First-principles data

HSE06 gives InGa4P3As2 (R3m) (uniaxial strain ε = +1.5% along [11-20]) a lattice constant a of 3.988 Å, a lattice constant c of 48.81 Å, a density of 4.672 g/cm³, a mean distance to the nearest neighbour of 2.401 Å, a shortest distance from In to its first shell of neighbours of 2.497 Å and a longest distance from In to its first shell of neighbours of 2.633 Å.
r2SCAN predicts that Cu2Te2S (C2/m) (+1.5% biaxial strain in the (001) plane) has a lattice constant a of 16.98 Å, a lattice constant b of 4.012 Å, a lattice constant c of 6.718 Å, a density of 6.026 g/cm³, a mean distance to the nearest neighbour of 2.400 Å and a shortest distance from S to its first shell of neighbours of 2.279 Å.
r2SCAN predicts that GaAlAs2 (P3m1) ((0001) plane strained biaxially by +0.5%) has a lattice constant a of 4.020 Å, a lattice constant c of 6.576 Å, a density of 4.449 g/cm³, a mean distance to the nearest neighbour of 2.461 Å, a shortest distance from Al to its first shell of neighbours of 2.458 Å and a longest distance from Al to its first shell of neighbours of 2.470 Å.
r2SCAN gives MgZnS2 (I-42d) a lattice constant a of 5.538 Å, a lattice constant c of 11.01 Å, a density of 3.026 g/cm³, a mean distance to the nearest neighbour of 2.369 Å and a mean distance from Zn to its 4 nearest neighbours of 2.345 Å.
r2SCAN predicts that HfPt2Au (I4/mmm) (-1% biaxial strain in the (001) plane) has a lattice constant a of 4.026 Å, a lattice constant c of 8.147 Å, a density of 19.26 g/cm³, a mean distance to the nearest neighbour of 2.847 Å, a shortest distance from Au to its first shell of neighbours of 2.847 Å and a longest distance from Au to its first shell of neighbours of 2.864 Å.
HSE06 predicts that RbCdIrBr4Cl2 (C2) has a lattice constant a of 6.710 Å, a lattice constant b of 11.91 Å, a lattice constant c of 7.553 Å, a density of 4.304 g/cm³, a mean distance to the nearest neighbour of 2.550 Å and a β of the conventional cell of 93.38 °.
PBEsol predicts that ZrTiNbN3 (Imm2) has a lattice constant a of 3.090 Å, a lattice constant b of 4.393 Å, a lattice constant c of 9.334 Å, a density of 7.183 g/cm³ and a mean distance to the nearest neighbour of 2.156 Å.
r2SCAN predicts that Al3P2Sb (I-4m2) has a lattice constant a of 4.035 Å, a lattice constant c of 17.09 Å, a density of 3.158 g/cm³, a mean distance to the nearest neighbour of 2.440 Å, a shortest distance from Sb to its first shell of neighbours of 2.607 Å and a longest distance from Sb to its first shell of neighbours of 2.607 Å.
HSE06 predicts that Sr4Au4As3P (Imm2) ((001) plane strained biaxially by -1%) has a lattice constant a of 6.099 Å, a lattice constant b of 12.90 Å, a lattice constant c of 7.879 Å, a density of 7.467 g/cm³, a mean distance to the nearest neighbour of 2.682 Å and a shortest distance from As to its first shell of neighbours of 2.495 Å.
r2SCAN predicts that Sr4Te3 (R-3m) has a lattice constant a of 4.674 Å, a lattice constant c of 46.05 Å, a density of 4.194 g/cm³, a mean distance to the nearest neighbour of 3.333 Å, a shortest distance from Te to its first shell of neighbours of 3.328 Å and a longest distance from Te to its first shell of neighbours of 3.345 Å.
r2SCAN gives NbN (I4_1md) ((001) plane strained biaxially by -1.2%) a lattice constant a of 2.870 Å, a lattice constant c of 10.36 Å, a density of 8.321 g/cm³, a mean distance to the nearest neighbour of 2.200 Å, a shortest distance from Nb to its first shell of neighbours of 2.200 Å and a longest distance from Nb to its first shell of neighbours of 2.257 Å. Measurements on unstrained NbN (phase not stated) find a density of 8470 kg/m³.
r2SCAN gives RhPt2Sn (P4/mmm) (uniaxial strain ε = -1.2% along [110]) a lattice constant a of 3.931 Å, a lattice constant c of 4.081 Å, a density of 16.11 g/cm³, a mean distance to the nearest neighbour of 2.760 Å, a shortest distance from Pt to its first shell of neighbours of 2.760 Å and a longest distance from Pt to its first shell of neighbours of 2.833 Å.
PBEsol gives Ra2LaSbO6 (R-3) a lattice constant a of 6.150 Å, a lattice constant c of 15.02 Å, a density of 8.187 g/cm³, a mean distance to the nearest neighbour of 2.230 Å, a shortest distance from Ra to its first shell of neighbours of 2.952 Å and a longest distance from Ra to its first shell of neighbours of 3.207 Å.
r2SCAN predicts that W3VCN (Imm2) has a lattice constant a of 4.216 Å, a lattice constant b of 4.250 Å, a lattice constant c of 7.869 Å, a density of 14.80 g/cm³, a mean distance to the nearest neighbour of 2.071 Å and a shortest distance from C to its first shell of neighbours of 2.081 Å.
rev-vdW-DF2 predicts that 3R-WS2 (R3m) (+2.4% uniaxial strain along [1-100]) has a lattice constant a of 3.227 Å, a lattice constant c of 18.43 Å, a density of 7.539 g/cm³, a mean distance to the nearest neighbour of 2.417 Å, a shortest distance from S to its first shell of neighbours of 2.417 Å and a longest distance from S to its first shell of neighbours of 2.437 Å. In experiments on unstrained WS2 (3R, R3m), a = 3.149, c = 18.434 Å and the density is 7.73 g/cm³.
HSE06+D3 gives BCl (P4_2/nmc) (at p = 1 GPa) a lattice constant a of 7.962 Å, a lattice constant c of 5.305 Å, a density of 1.828 g/cm³, a mean distance to the nearest neighbour of 1.694 Å, a shortest distance from B to its first shell of neighbours of 1.677 Å and a longest distance from B to its first shell of neighbours of 1.710 Å. In the lab, BCl (P42/nmc) at ambient pressure shows a = 8.09, c = 5.45 Å (single crystal, single-crystal X-ray diffraction) and a density of 1.724 g/cm³ (single crystal, X-ray density, single-crystal X-ray diffraction).
r2SCAN predicts that Ga3As2Sb (Cmc2_1) has a lattice constant a of 4.109 Å, a lattice constant b of 21.32 Å, a lattice constant c of 6.765 Å, a density of 5.389 g/cm³ and a mean distance to the nearest neighbour of 2.484 Å.
r2SCAN gives Zn5S3Te2 (R3m) a lattice constant a of 4.023 Å, a lattice constant c of 49.25 Å, a density of 4.894 g/cm³ and a mean distance to the nearest neighbour of 2.409 Å.
HSE06 gives AgCu2PS4 (Pmn2_1) a lattice constant a of 7.694 Å, a lattice constant b of 6.323 Å, a lattice constant c of 6.213 Å, a density of 4.331 g/cm³, a mean distance to the nearest neighbour of 2.185 Å and a mean distance from P to its 4 nearest neighbours of 2.064 Å. In the lab, it shows a = 7.632, b = 6.292, c = 6.176 Å (single crystal, 293 K, single-crystal X-ray diffraction, on the paper's own axes).
r2SCAN gives ZnIn4P4S (R3m) a lattice constant a of 4.128 Å, a lattice constant c of 50.21 Å, a density of 4.575 g/cm³ and a mean distance to the nearest neighbour of 2.485 Å.
r2SCAN predicts that BaMgO2 (P3_121) has a lattice constant a of 5.902 Å, a lattice constant c of 6.752 Å, a density of 4.736 g/cm³ and a mean distance to the nearest neighbour of 2.132 Å.
HSE06 predicts that InGa2P2Sb (Imm2) (uniaxial strain ε = -0.75% along [010]) has a lattice constant a of 4.093 Å, a lattice constant b of 4.099 Å, a lattice constant c of 17.63 Å, a density of 4.917 g/cm³, a mean distance to the nearest neighbour of 2.471 Å and a shortest distance from Ga to its first shell of neighbours of 2.418 Å.
HSE06 predicts that Ga5PAs4 (I-4m2) has a lattice constant a of 3.987 Å, a lattice constant c of 28.20 Å, a density of 5.034 g/cm³, a mean distance to the nearest neighbour of 2.436 Å, a shortest distance from Ga to its first shell of neighbours of 2.397 Å and a longest distance from Ga to its first shell of neighbours of 2.453 Å.
r2SCAN predicts that Pb3Sn3S2Se4 (P-3m1) (uniaxial strain ε = +2.25% along [1-100]) has a lattice constant a of 4.330 Å, a lattice constant c of 20.73 Å, a density of 6.791 g/cm³, a mean distance to the nearest neighbour of 2.999 Å, a shortest distance from Pb to its first shell of neighbours of 2.985 Å and a longest distance from Pb to its first shell of neighbours of 3.091 Å.
r2SCAN predicts that Sn3Si7 (I-4m2) (uniaxial strain ε = -3% along [110]) has a lattice constant a of 4.018 Å, a lattice constant c of 29.42 Å, a density of 3.868 g/cm³, a mean distance to the nearest neighbour of 2.461 Å, a shortest distance from Sn to its first shell of neighbours of 2.553 Å and a longest distance from Sn to its first shell of neighbours of 2.736 Å.
r2SCAN predicts that GeSi11C2 (R3m) (uniaxial strain ε = -1.6% along [0001]) has a lattice constant a of 3.665 Å, a lattice constant c of 62.42 Å, a density of 2.783 g/cm³, a mean distance to the nearest neighbour of 2.161 Å, a shortest distance from Ge to its first shell of neighbours of 2.295 Å and a longest distance from Ge to its first shell of neighbours of 2.347 Å.
r2SCAN gives Hf2V3Pt (R-3m) (uniaxial strain ε = -1.5% along [0001]) a lattice constant a of 5.107 Å, a lattice constant c of 12.90 Å, a density of 12.05 g/cm³, a mean distance to the nearest neighbour of 2.710 Å, a shortest distance from Hf to its first shell of neighbours of 2.997 Å and a longest distance from Hf to its first shell of neighbours of 3.229 Å.
r2SCAN predicts that Cu2GeS3 (Cmc2_1) has a lattice constant a of 11.09 Å, a lattice constant b of 6.437 Å, a lattice constant c of 6.148 Å, a density of 4.477 g/cm³ and a mean distance to the nearest neighbour of 2.244 Å. As measured, Cu2GeS3 (tetragonal ZnS-type) has a density of 4.43 g/cm³ (X-ray).
r2SCAN gives BaSrAl4S4Se4 (C222) (at p = 4 GPa) a lattice constant a of 5.986 Å, a lattice constant b of 10.59 Å, a lattice constant c of 10.67 Å, a density of 3.813 g/cm³, a mean distance to the nearest neighbour of 2.398 Å and a shortest distance from Ba to its first shell of neighbours of 3.180 Å.
HSE06 gives Mg2NiO3 (Immm) a lattice constant a of 2.967 Å, a lattice constant b of 4.190 Å, a lattice constant c of 8.868 Å, a density of 4.679 g/cm³, a mean distance to the nearest neighbour of 2.090 Å and a shortest distance from Mg to its first shell of neighbours of 2.085 Å.
r2SCAN gives delafossite CuGaO2 (at p = 10 GPa) a lattice constant a of 2.898 Å, a lattice constant c of 17.02 Å, a density of 6.650 g/cm³, a mean distance to the nearest neighbour of 1.858 Å, a shortest distance from O to its first shell of neighbours of 1.825 Å and a longest distance from O to its first shell of neighbours of 1.955 Å. In the lab, CuGaO2 (R-3m) at ambient pressure shows a density of 6.034 g/cm³ (X-ray). In the lab, CuGaO2 (delafossite, R-3m) at ambient pressure shows a = 2.98 Å.
r2SCAN gives Ca2Rh3As (R-3m) (+1% biaxial strain in the (0001) plane) a lattice constant a of 5.579 Å, a lattice constant c of 11.83 Å, a density of 7.247 g/cm³, a mean distance to the nearest neighbour of 2.668 Å, a shortest distance from Rh to its first shell of neighbours of 2.546 Å and a longest distance from Rh to its first shell of neighbours of 3.174 Å.